{"compound": "auricupride (Cu3Au)", "method": "r2SCAN, corrected for spin-orbit coupling", "enthalpy of formation [eV per atom]": -0.05, "experiment": "formation enthalpy = -28.45 kJ/mol (quoted from Orr)"}
{"compound": "CrSi", "space_group": "P213", "method": "revPBE", "enthalpy of formation [eV per atom]": -0.26, "experiment": "formation enthalpy = -13.1 kcal/mol, or -0.284 eV/atom (298 K)"}
{"compound": "goslarite (ZnSO4·7H2O)", "method": "vdW-DF3-opt2", "enthalpy of formation [eV per atom]": -1.17, "experiment": "formation enthalpy = -3077 kJ/mol for ZnSO4(H2O)7, or -1.181 eV/atom (orthorhombic)"}
{"compound": "T′-neodymium cuprate", "method": "r2SCANh", "enthalpy of formation [eV per atom]": -2.86}